DFT results

With B3LYP, we obtain for FePS3 (C2/m) (using the r2SCAN-rVV10 relaxed structure) a calculated direct band gap of 2.80 eV.
With r2SCAN, we obtain for the sodium boride NaB15 (Imma) a volume of 8 A^3/atom. As measured, it has a volume of 7.92 Å³/atom (diffraction).
Calculations on SbAs (R3m) with r²SCAN+rVV10, corrected for spin-orbit coupling yield a formation energy of 0.0 eV per atom.
Calculations on spinel ZnFe2O4 with r²SCAN+D3 yield a formation energy of -1.7 eV per atom. In the lab, it shows a formation enthalpy of -1188 kJ/mol (298.15 K, assessed experimental thermochemistry).